Simulation summary

Within DFT-PBEsol, AlGa5InP7 [R3m] (remark: without LO-TO splitting) is found to have a highest phonon wavenumber at q = 0 (without LO–TO splitting) of 447 cm^-1. K2Li2SeTe [P4mm] (under uniaxial strain of +2.4% in the [110] direction) was studied in hybrid DFT (HSE06), where its computed minimum direct energy gap equals 3.215 eV, its E_strain equals 1.862 meV per atom and its stress along the uniaxial loading direction (positive for tension) equals 0.896 GPa. Within vdW-DF-cx, bcc Cu is found to have an average volume per atom of 11 Å3/atom. Measurements on Cu (Fm-3m) find a volume of 11.81 Å³/atom (diffraction). Ba2Ca6La3Sr [I4mm] ((110) plane strained biaxially by +1.5%) was studied in CHGNet 0.3.0 (machine-learned potential), where its lowest optical phonon frequency at Γ (imaginary shown as negative) equals 33.35 cm^-1.